trigonal Si2CGe (11-20) surface (P3m1, no. 156), film thickness 5.1 Å by LDA => work function 4.94 eV
tetragonal ThNi2P2 (100) surface (P4/nmm, no. 129), film thickness 4.1 Å by PBEsol => work function 4.08 eV
TaS2, nanosheet by r2SCAN => work function 6.04 eV
B2 NiAl (110) surface (Pm-3m, no. 221), film thickness 6.1 Å by PBEsol => work function 4.80 eV; vs expt.: work function = 4.81 eV (CsCl structure (B2), (110) face, photoemission low-energy cutoff)
monoclinic NiAl2 (010) surface (P2_1/m, no. 11), film thickness 7.0 Å by optB88-vdW => work function 4.12 eV
orthorhombic ordered Zr0.5Ti0.5N (010) surface (Pmmn, no. 59), film thickness 4.5 Å by optB86b-vdW => work function 3.00 eV
monoclinic Ti6CN5 (010) surface (C2/m, no. 12), film thickness 4.5 Å by PBE => work function 3.18 eV
hexagonal ScCu2N2Cl (11-20) surface (P-6m2, no. 187), film thickness 4.8 Å by PBEsol => work function 4.72 eV
GeBi2S2Te2, Cl(S) center (6-fold site) in a sheet, 1-in-8 replacement by PBEsol (remark: doubtful) => work function 4.81 eV
hcp Pb (0001) surface (P6_3/mmc, no. 194), film thickness 14.9 Å by PBE => work function 3.78 eV; vs expt.: Pb (Fm-3m): work function = 4 eV (value at 0 K)
orthorhombic Hf2TiCN2 (010) surface (Imm2, no. 44), film thickness 4.5 Å by LDA => work function 2.66 eV
CrB-type YbSi (Cmcm), (001) surface, 3.8 Å film by PBEsol => work function 2.98 eV
ZrTi4N5 (Immm), (001) surface, 22.9 Å film by PBE => work function 3.00 eV
LiMg2Ga (Fm-3m), (110) surface, 6.9 Å film by r2SCAN => work function 3.97 eV
tetragonal NbP (110) surface (I4_1md, no. 109), film thickness 3.5 Å by PBEsol => work function 4.35 eV
Al2NP (R-3m), (10-10) surface, 4.6 Å film by r2SCAN => work function 5.00 eV